DFT results

Ru2Al3 (P6_3/mmc) by PBE → ΔH_f -0.18 eV/atom
Ta2WGe6 (C222), uniaxial [100] strain of -4.5%, laterally clamped by MACE-MPA-0 (machine-learned potential) → energy relative to the unstrained structure 37.16 meV per atom, σ_uniaxial (tensile > 0) -17.84 GPa
Ca6Bi3Br2Cl (P31m) by LAK (remark: doubtful: it includes the strain energy of another functional's geometry) → ΔH_f -1.42 eV/atom
MnGeO4 (Cmmm) by LDA (remark: not the ground state) → mass per unit volume 5.848 g/cm³, mean nearest-neighbor separation 1.864 angstrom, lattice parameter along the a axis 6.159 angstrom, cell parameter along the b axis 6.209 angstrom, unit-cell parameter c 2.845 angstrom, average distance from the Ge site to its 6 nearest neighbors 1.877 angstrom
In2GaSe3 (C2/m), -3% biaxial strain in the (001) plane by PBE+D3(BJ) → maximum first-shell bond length around indium 2.724 angstrom, ε_zz (z normal to the (001) plane) 7.450 %
Ge4S2SeTe (Pm), (001) biaxial strain, ε = +1% by PBE → m_e* 0.24 mₑ
Ti2ReMoS8 (P3m1), strained +6.75% in shear between [11-20] and [1-100] by PBEsol (remark: doubtful) → density of electronic states g(E) within roughly 0.4 eV on either side of the Fermi level 0.342 states/eV per atom
AgCuSn (I4mm), under 4 GPa pressure by PBEsol → mean atomic volume 16.6 Å³ per atom
AgCl (Pm-3m) by GW (G0W0@LDA) → computed minimum direct band gap 3.760 eV [observed: AgCl (Fm-3m): smallest direct gap 5.1 eV (roughly, at an unstated temperature, from the absorption edge)]
HfTiW2Mo2 (Imm2), -2% biaxial strain in the (001) plane by PBEsol → maximum first-shell bond length around tungsten 2.636 angstrom, ε_zz (z normal to the (001) plane) 2.279 %
GeSb2S2Te2 (R3m), (0001) biaxial strain, ε = +2% by HSE06 → computed bandgap energy 0.82 eV
BiI3 (C2/m) by PET-OMat-S+D3(BJ) (machine-learned potential) → mean atomic volume 42.5 Å³ per atom [observed: BiI3 (R-3): volume 42.23 Å³/atom (diffraction)]